| Compound | Functional | Atomic volume [A^3/atom] | lab value |
|---|---|---|---|
| α-dipotassium ditelluride | optB88-vdW | 43 | volume = 43.66 Å³/atom (diffraction) |